GGA-PBEsol gives rock-salt BaSe (at a pressure of 2 GPa) a mean atomic volume of 33.6 Å3/atom. Experiment gives BaSe (Fm-3m) at ambient pressure a volume of 35.94 Å³/atom (diffraction).
GFN1-xTB (tight binding) predicts that Ga6N5P in Cm has a mean atomic volume of 14.6 Å3/atom.
HSE06 predicts that HfZrSe4 in I-4m2 (at 1.5 GPa) has a computed smallest direct gap of 0.374 eV.
GGA-PBE predicts that Al6C3As2 in R-3m has a ΔE_f of -0.05 eV per atom.